SnGeSi2N4 [I-4] by PBEsol -> volumetric mass density 5.019 g/cm^3, mean nearest-neighbour distance 1.925 Å, cell parameter a 5.171 Å, lattice parameter c 7.510 Å, average distance from the Sn site to its 4 nearest neighbors 2.500 Å
B2MnO6V [R-3] by MACE-MPA-0 (machine-learned potential) -> average volume per atom 9.8 Å³/atom
N2SZr2 [P6_3/mmc] by r2SCAN -> CBM effective mass 0.43 m₀
ordered In0.5Ga0.5AlO3 [R3], at 5 GPa by MACE-MPA-0 (machine-learned potential) -> average volume per atom 9.8 Å³/atom
AgBr2I2In [P2/m] by PBE+D3(BJ) -> ΔEf -0.76 eV per atom
Mo4SSeTe6 [Pm], +1.5% uniaxial strain along [010], other dimensions held by r2SCAN -> orientationally averaged effective hole mass (harmonic average) 1.565 m₀
ordered GaSe0.5S0.5 [R3m] by PBE+D3(BJ) -> lowest ω_opt(Γ) (< 0 if imaginary) 62.18 cm⁻¹
Cu2NiO4 [Imma], -1% biaxial strain parallel to (001) by MACE-MPA-0 (machine-learned potential) (remark: doubtful: it relaxed to a cell whose proportions differ from the given one's by over 8%) -> strain energy Es 0.822 meV per atom, mean in-plane stress σ∥ (positive = tensile) -1.309 GPa
ordered Ge0.875Sn0.125 [P3m1], +1.5% biaxial strain parallel to (0001) by HSE03 (remark: doubtful: the step to a band edge, which was taken from another method's bands, may not hold here) -> calculated energy band gap 0.00 eV; vs lab value: Ge0.875Sn0.125 (alloy, Fd-3m): band gap = 0.46 eV (film, 295 K, photoluminescence peak)
ordered LiCd0.5Zn0.5P [R3m], ε_[1-100] = -3%, uniaxial by HSE06@PBE -> calculated minimum direct energy gap 1.567 eV
EuIn2Si2 [P4mm] by r2SCAN (remark: doubtful) -> density of states N(E) averaged over approximately EF ± 0.2 eV 0.411 states/eV per atom, spin polarisation of the electronic states near the Fermi level 59.97 %
CaS2Se2Sn3 [P4/mmm] by PBEsol -> cell parameter a 5.833 Å, lattice parameter c 5.838 Å, volumetric mass density 5.168 g/cm^3, mean nearest-neighbour distance 2.917 Å
wurtzite Si0.5Ge0.5 by GW (G0W0@PBE) -> calculated energy band gap 0.80 eV; vs lab value: Si0.5Ge0.5 (alloy, amorphous): optical gap = 1.43 eV (film, hydrogenated a-Si,Ge:H, about 50 at.% Ge, magnetron sputtered, Tauc plot)
Mn2Fe2CoNi3 [P4mm], at 5 GPa by PBE -> density of states N(E) averaged over approximately EF ± 0.2 eV 1.987 states/eV per atom, maximum site-projected spin moment 0.897 μ_B
HfNSiTi [R3m] by PBEsol -> cell parameter a 3.075 Å, lattice parameter c 19.80 Å, volumetric mass density 8.247 g/cm^3, mean nearest-neighbour distance 2.267 Å
MoReS2Se2 [P3m1] by optB86b-vdW -> density of states N(E) averaged over approximately EF ± 0.2 eV 0.487 states/eV per atom